First-principles data

compound & symmetry & system & theory & remark & result & measured \\
\hline
PbCdTe$_{2}$ & P3m1 & - & PBE+D3 & without LO-TO splitting & highest zone-center phonon 145 cm⁻¹ & - \\
Co & Fm-3m & - & GGA-PBE & - & bulk modulus 211 GPa & bulk modulus 187 GPa (fcc) \\
Mg$_{2}$Cd$_{3}$O$_{5}$ & I$\bar{4}$m2 & under 12 GPa & r2SCAN+rVV10 & - & computed band gap 1.04 eV & - \\
cubic barium metatitanate & - & under 3 GPa & GW (G0W0@PBE) & - & computed smallest direct gap 3.198 eV & BaTiO3 (Pm-3m) at ambient pressure: band gap 3.41 eV (thermal gap from high-temperature equilibrium conductivity (above 600 C), conductivity minimum vs PO2) \\
Sn$_{2}$SSe & Cm & - & GGA-PBEsol & - & computed band gap 0.53 eV & - \\
cobalt pentlandite (Co$_{9}$S$_{8}$) & - & ε$_{biax}$ = +2.25% in the (001) plane & GGA-PBEsol & - & density of states within about 0.4 eV of the Fermi level 0.492 states/eV per atom & - \\
TiW & Pm-3m & -1.2% uniaxial strain along [111] & r²SCAN & - & density of states within about 0.2 eV of the Fermi level 1.598 states/eV per atom; mean Fermi velocity 4.638 10⁵ m/s; energy relative to the unstrained cell 1.186 meV/atom; uniaxial stress, positive in tension -1.761 GPa & - \\
Cr$_{2}$FeRuN & P4/mmm & under 4.5 GPa & GGA-PBEsol & - & density of states within about 0.2 eV of the Fermi level 1.169 states/eV per atom & - \\
Ga2AsSb & P3m1 & - & r2SCAN+D3(BJ)-ATM & - & elastic constant C44 35.11 GPa; Poisson's ratio (Hill average) 0.244; Vickers hardness (empirical estimate) 5.797 GPa; longitudinal speed of sound in a polycrystal 4.552 km/s; transverse speed of sound in a polycrystal 2.648 km/s; elastic Debye temperature 297.2 K & - \\
Cs2NaBiI6 & I4/mmm & - & r²SCAN & - & lattice constant a 8.757 Å; lattice constant c 12.34 Å; density 4.419 g/cm³; mean distance to the nearest neighbour 3.330 Å & - \\
Sr2CuO2Br2 & I4/mmm & -1.2% biaxial strain in the (100) plane & PBE+D3(BJ) & - & density of states within about 0.2 eV of the Fermi level 0.131 states/eV per atom; energy relative to the unstrained cell 1.726 meV/atom; mean in-plane stress, positive in tension -1.031 GPa & - \\
Ta$_{8}$C$_{3}$N$_{5}$ & Pmm2 & ordered, space group Pmm2, 42% unlike pairs & MACE-MPA-0 (machine-learned potential) & - & formation energy -0.84 eV per atom & - \\
YScInN$_{3}$ & P3m1 & ε$_{biax}$ = -3% in the (0001) plane & HSE & - & computed smallest direct gap 2.922 eV & - \\
Sn$_{4}$AsF$_{4}$Cl & Cm & ε$_{biax}$ = +3% in the (010) plane & rev-vdW-DF2 & - & lattice constant a 9.812 Å; lattice constant b 7.581 Å; lattice constant c 5.978 Å; density 4.954 g/cm³; mean distance to the nearest neighbour 2.334 Å; shortest distance from Sn to its first shell of neighbours 2.130 Å & - \\
CdSnSbBi & R3m & - & GGA-PBEsol & - & lattice constant a 4.692 Å; lattice constant c 22.43 Å; density 6.545 g/cm³; mean distance to the nearest neighbour 2.817 Å; shortest distance from Cd to its first shell of neighbours 2.741 Å; longest distance from Cd to its first shell of neighbours 3.010 Å & - \\
wurtzite indium monoantimonide & - & - & GGA-PBEsol & - & elastic constant C44 16.62 GPa; Poisson's ratio (Hill average) 0.296; Vickers hardness (empirical estimate) 3.052 GPa; longitudinal speed of sound in a polycrystal 3.508 km/s; transverse speed of sound in a polycrystal 1.888 km/s; elastic Debye temperature 192.5 K & InSb (F-43m): Poisson's ratio 0.298 (isotropic average of measured elastic constants), longitudinal speed of sound 3.7 km/s, transverse speed of sound 1.91 km/s (293 K); InSb (sphalerite, F-43m): Vickers hardness 2.2 GPa (50 g load); InSb (zincblende, F-43m): Debye temperature 200 K (0 K) \\